DFT results

When antiperovskite Sc3InN (+0.5% uniaxial strain along [001]) is calculated with vdW-DF-cx, the volume per atom is 17.5 Å³ per atom. Experimentally, unstrained Sc3InN (Pm-3m) has a volume of 17.60 Å³/atom (diffraction).